First-principles data

## Li6AsS5I (space group Cc)
r2SCAN results
remark: without LO-TO splitting
top zone-centre optical mode: 490 1/cm

## rhombohedral As2 In2 O7 Sr1 (space group R32, #155)
r2SCAN results
remark: has imaginary modes; without LO-TO splitting
top zone-centre optical mode: 865 1/cm

## triclinic Cl18 H1 Li6 Zr6 (space group P1, #1)
r2SCAN results
remark: without LO-TO splitting
top zone-centre optical mode: 814 1/cm

## InCr3S5 (space group C2/m)
r2SCAN results
remark: has imaginary modes; without LO-TO splitting
top zone-centre optical mode: 376 1/cm

## rhombohedral K1 Pr1 Te2 (space group R3̄m, #166)
r2SCAN+rVV10 results
remark: without LO-TO splitting
top zone-centre optical mode: 151 1/cm

## monoclinic Au3 P7 Sn1 (space group P2₁/m, #11)
r2SCAN results
remark: without LO-TO splitting
top zone-centre optical mode: 461 1/cm

## orthorhombic Ge1 I3 Tl1 (space group Pnma, #62)
r2SCAN+rVV10 results
remark: without LO-TO splitting
top zone-centre optical mode: 170 1/cm

## rhombohedral Ge1 I8 Na3 Tl3 (space group R3̄m, #166)
r2SCAN+rVV10 results
remark: without LO-TO splitting
top zone-centre optical mode: 151 1/cm

## rhombohedral Hg1 Mn1 S2 (space group R3̄m, #166)
r2SCAN results
remark: has imaginary modes; without LO-TO splitting
top zone-centre optical mode: 377 1/cm

## tetragonal Ag1 P1 Pd5 (space group P4/mmm, #123)
r2SCAN results
remark: without LO-TO splitting
top zone-centre optical mode: 317 1/cm

## hexagonal Ba1 Ge1 O3 (space group P6̄2m, #189)
r2SCAN results
remark: without LO-TO splitting
top zone-centre optical mode: 848 1/cm

## LaPd2Ge2 (space group I4/mmm)
r2SCAN results
remark: without LO-TO splitting
top zone-centre optical mode: 218 1/cm

## PbNiF6 (space group R-3)
r2SCAN+U results
remark: without LO-TO splitting
top zone-centre optical mode: 535 1/cm

## rhombohedral Ga1 S1 (space group R3̄m, #166)
r2SCAN+rVV10 results
remark: without LO-TO splitting
top zone-centre optical mode: 366 1/cm
observed: Ga1 S1 (3R rhombohedral R-3m): highest zone-centre phonon 362 cm⁻¹ (film, Raman)

## SnV2O7 (space group Pa-3)
r2SCAN results
remark: without LO-TO splitting
top zone-centre optical mode: 1055 1/cm

## monoclinic In1 Se3 V1 (space group P2₁/m, #11)
r2SCAN results
remark: without LO-TO splitting
top zone-centre optical mode: 301 1/cm

## B19 MoPt
r2SCAN results
remark: without LO-TO splitting
top zone-centre optical mode: 222 1/cm

## Li2HfO3 (space group C2/c)
r2SCAN results
remark: without LO-TO splitting
top zone-centre optical mode: 755 1/cm

## triclinic Li1 O3 Ta1 (space group P1̄, #2)
r2SCAN results
remark: without LO-TO splitting
top zone-centre optical mode: 797 1/cm

## monoclinic Bi2 F8 Sr1 (space group C2/m, #12)
r2SCAN results
remark: has imaginary modes; without LO-TO splitting
top zone-centre optical mode: 427 1/cm

## orthorhombic Au1 Cr1 S3 Sn1 (space group Cmcm, #63)
r2SCAN results
remark: without LO-TO splitting
top zone-centre optical mode: 365 1/cm

## orthorhombic Ba2 La1 Mn1 Se5 (space group Cmc2₁, #36)
r2SCAN+rVV10 results
remark: without LO-TO splitting
top zone-centre optical mode: 255 1/cm

## BaV6O11 (space group Cmcm)
r2SCAN+U results
remark: without LO-TO splitting
top zone-centre optical mode: 719 1/cm

## Ca2NiTeO6 (space group P21/c)
r2SCAN+U results
remark: without LO-TO splitting
top zone-centre optical mode: 716 1/cm